Q: What does r²SCAN give for YLaO3 (R32)?
A: The energy of formation is -3.72 eV per atom.

Q: What does LDA (VWN) give for YNbO4 (P2/c)?
A: The calculated band gap is 3.38 eV.
Experimentally, YNbO4 (monoclinic fergusonite, C2/c) has a band gap of 4.55 eV (powder, UV-vis diffuse reflectance).

Q: What does r²SCAN give for TiV2Mo (Fm-3m)?
A: The elastic constant C44 is 25.92 GPa, the Poisson's ratio (Hill average) is 0.409, the longitudinal speed of sound in a polycrystal is 5.804 km/s, the transverse speed of sound in a polycrystal is 2.273 km/s and the elastic Debye temperature is 313.4 K.

Task: estimate the HISS result for Ti8PbGe3 (Imm2) (remark: doubtful: it includes the strain energy of another functional's geometry).
Answer: energy of mixing from Ti2Ge and Ti2Pb in the P63/mmc structure 27.39 meV/atom

Task: estimate the DD-r²SCANH result for rhombohedral perovskite KNbO3 ([11-20] axis strained uniaxially by +4.5%).
Answer: calculated band gap 4.35 eV

Q: What does r²SCAN give for Nb2Se5 (C2/c)?
A: The energy of formation is -0.67 eV per atom.

Task: estimate the r²SCAN+D3(BJ) result for antifluorite Li2Te (under biaxial strain of -0.5% in the (001) plane).
Answer: static permittivity 7.7

Q: What does HSE give for Cu2GeS2Te (Imm2) (12 GPa)?
A: The lattice constant a is 3.807 Å, the lattice constant b is 10.99 Å, the lattice constant c is 5.329 Å, the density is 5.828 g/cm³, the mean distance to the nearest neighbour is 2.239 Å and the mean distance from the Ge site to its 2 nearest neighbours is 2.166 Å.

Task: estimate the r²SCAN+SOC result for Zr3Ru (Immm).
Answer: volume 20.1 Å³ per atom

Task: estimate the GGA-PBEsol result for NaIrF6 (R-3m).
Answer: net moment 0.25 μB per atom

Q: What does r²SCAN give for ScNb3Zr2 (P-62m)?
A: The resistivity times mean free path, ρλ (along c) is 10.24 10⁻¹⁶ Ω m².

Task: estimate the r²SCAN result for Hf3Ga (Pm-3n).
Answer: energy of formation -0.21 eV per atom

Task: estimate the GGA-PBEsol result for Hf3TaN3 (R3m).
Answer: density of states within about 0.2 eV of the Fermi level 0.453 states/eV per atom

Task: estimate the LDA result for MgBeSe2 (P-4m2).
Answer: shear modulus (Hill average) 26.57 GPa, Young's modulus (Hill average) 70.15 GPa, highest zone-centre vibration of the computed cell 517.1 cm⁻¹, Poisson's ratio (Hill average) 0.320, longitudinal speed of sound in a polycrystal 5.111 km/s and transverse speed of sound in a polycrystal 2.630 km/s

Task: estimate the r²SCAN result for Mg3Hg3Se2S4 (Cm).
Answer: hole mass (harmonic mean over directions) 0.440 m_e

Q: What does HSE give for Hg2Zn3S2Te3 (Imm2)?
A: The calculated band gap is 0.70 eV.